At the r2SCAN+U level, HoMnO3 [P63cm] (remark: 4f moments left out) shows a magnetic moment of 0.27 μB/atom.
According to HSE06+D3, double perovskite barium nickel tungstate has a volume of 12.8 Å³/atom. Experimentally, Ba2NiWO6 (Fm-3m) has a volume of 13.12 Å³/atom (diffraction).